Calculated properties

Cd4SSe2Te in I-42m by AM05 (remark: without LO-TO splitting) → highest-frequency Γ mode without LO–TO splitting 277 1/cm
SiGe4 in R-3m, at 1.5 GPa by PET-OMat-S (machine-learned potential) → atomic volume 23 Å³/atom
Ag3Cd2AsO6 in C2/m, No. 12 by HSE12s → calculated bandgap energy 1.6 eV
Hf5Pt4Au in P4/mmm, No. 123 by r²SCAN+rVV10 → formation enthalpy -0.9 eV per atom
Rb2AgAuH6 in I4/mmm by WC → calculated min. direct gap 1.693 eV
Zr4RuCo in I422, No. 97 by r²SCAN (remark: doubtful: two programs disagree under PBEsol) → Im(ñ) at 589 nm 3.492
K2Au2TiTe4 in C222 by GGA-PBEsol → calculated bandgap energy 0.2 eV
gray As, uniaxial strain ε = +1.5% along [11-20] by r²SCAN+D3(BJ) (remark: doubtful) → c 10.55 Å; vs experiment: unstrained As (α (metallic, rhombohedral), R-3m): a = 3.76, c = 10.548 Å (299 K)
C3I3P3 in R-3c, No. 167, under 3 GPa by SOGGA (remark: doubtful) → hole effective mass (harmonic mean over directions) 0.964 m_e
PbHg3Te4 in P-43m, No. 215 by GGA-PBEsol → D_calc 7.316 g/cm3, mean nearest-neighbour (NN) spacing 2.872 Å, length of lattice vector a 6.690 Å, mean distance d_avg of the 4 nearest atoms from the Pb site 3.072 Å
Zr3Pt2NiGe3 in P3m1, No. 156, at the lattice parameters of Ti3Pt2NiGe3 by r²SCAN → electron band mass 1.13 m_e
YTaN2O in Pmc21, No. 26, under 20 GPa by HSE → calculated min. direct gap 2.363 eV, hole effective mass (harmonic mean over directions) 0.625 m_e; vs experiment: YTaN2O (alloy, Pnma) at ambient pressure: band gap 2.1 eV (diffuse reflectance)